Computed values

AlBaGeH in P3m1, no. 156; MS2; average volume per atom 21.3 Å³ per atom [expt.: volume = 21.32 Å³/atom (300 K, diffraction)]
rock-salt potassium chloride in Fm-3m, no. 225; GGA-PBEsol; average volume per atom 30.1 Å³ per atom [expt.: volume = 30.94 Å³/atom (diffraction)]